r2SCAN meta-GGA run on SrTm₇Ta₈C₁₆ (strontium thulium tantalum carbide) (space group P-1, No. 2) finished: volume = 12.9 Å³ per atom
r2SCAN+U+rVV10 run on 4H-SrMnO₃ (space group P6₃/mmc, No. 194) finished: volume = 11.5 Å³ per atom; vs experiment: volume = 11.64 Å³/atom (diffraction)